First-principles data

| Compound | Symmetry | System | Theory | Remark | Result | measured |
|---|---|---|---|---|---|---|
| MnCo₃PbGa₃ | R3 | (0001) plane strained biaxially by -1% | PW91 | - | theoretical band gap 0.00 eV | - |
| TiVO₄ | Cmmm | (100) plane strained biaxially by -2.4% | GGA-PBEsol | - | volume per atom 9.6 Å^3/atom | - |
| ordered Mg₀.₅Zn₀.₅Sc₂O₄ | F-43m | - | MACE-MPA-0 (machine-learned potential) | - | G_VRH 70.24 GPa; VRH Young's modulus 182.1 GPa; C11 217.8 GPa; C12 114.4 GPa; C44 86.23 GPa; ν_H 0.296 | - |
| 4H-carborundum | P6₃mc | uniaxial strain ε = -1.6% along [0001] | GFN1-xTB (tight binding) | - | volume per atom 11.2 Å^3/atom | unstrained SiC (24-layer polytype, R3m): volume = 10.37 Å³/atom (diffraction) |
| HfTaC₂ | P4/mmm | - | r²SCAN | - | volume per atom 11.7 Å^3/atom | - |
| ordered GaSb₀.₂₅As₀.₅P₀.₂₅ | P-42m | - | PET-OMAD-S+D3(BJ) (machine-learned potential) | - | E_form -0.21 eV/atom | - |
| Ba2PCl | R-3m | - | GGA-PBEsol | doubtful | low-frequency dielectric constant 16.9 | - |
| Mg₃CTe | Pm-3m | (001) plane strained biaxially by +0.8% | GGA-PBEsol | - | volume per atom 17.9 Å^3/atom | - |
| cobalt digermanide | P-3m1 | - | GGA-PBEsol | - | theoretical band gap 0.00 eV | CoGe2 (phase not stated): band gap = 0 eV (metallic, no gap) |
| HgZn3S2Se2 | Pmm2 | - | PBEsol+D3(BJ) | without LO-TO splitting | top zone-centre optical mode 323 cm^-1 | - |
| D8m pentatungsten trisilicide | - | uniaxial strain ε = +2% along [001] | GGA-PBEsol | - | average strain perpendicular to the loading direction -0.513 % | - |
| half-Heusler GdNiSb | - | - | MACE-MPA-0 (machine-learned potential) | - | volume per atom 22.0 Å^3/atom | - |
| ordered ZnS₀.₂₅Se₀.₂₅Te₀.₅ | Pm | - | PBE+D3(BJ) | - | volume per atom 24.8 Å^3/atom | - |
| ordered Ba₀.₅Sr₀.₅ZrO₃ | P4/mmm | at 4.5 GPa | TPSS | - | electron effective mass 0.49 m_e | - |
| FeCoPtNi | Pmm2 | +1.6% [010] uniaxial strain, lateral dimensions fixed | r²SCAN | - | DOS within ~0.2 eV of E_F 0.817 states/eV per atom; average v_F 3.181 10⁵ m/s; spin polarization near E_F -63.69 %; largest on-site spin moment 3.060 μB | - |
| NiSnS₃ | R3m | - | vdW-DF-C09 | - | theoretical band gap 0.00 eV | - |
| CsCl-type MgAg | - | at 4 GPa | GGA-PBEsol | - | theoretical band gap 0.00 eV | MgAg (Pm-3m) at ambient pressure: band gap = 0 eV (metallic, no gap) |
| NbW2MoS8 | P3m1 | +1.6% biaxial strain in the (0001) plane, other dimensions held | r2SCAN+rVV10 | doubtful | DOS within ~0.4 eV of E_F 0.183 states/eV per atom | - |
| CuAl2-type chromium diantimonide | I4/mcm | magnetic moments reversed on every other (110) plane | GGA-PBE | - | magnetization M 0.00 μB per atom | CrSb2 (I4/mcm): saturation moment per atom = 0.4 μB (saturation moment) |
| MnNi₃O₄ | P2/m | (001) plane strained biaxially by +2% | rigid-ion Morse (force field) | - | volume per atom 9.9 Å^3/atom | - |
| Sn₃SSe₂ | Immm | - | TPSS | doubtful: it includes the strain energy of another functional's geometry | E_form -0.48 eV/atom | - |
| body-centered cubic elemental rubidium | - | - | GGA-PBEsol | - | volume per atom 86.5 Å^3/atom | volume = 87.10 Å³/atom (5 K, diffraction) |
| SnGe₂Te₃ | Cm | (100) plane strained biaxially by -1% | HSE06@PBE | - | theoretical band gap 0.40 eV | - |
| sodium lutetium sulfide | R-3m | applied [1-100]–[11-20] shear of +1.2% | HSE06@PBE | - | theoretical band gap 3.38 eV | - |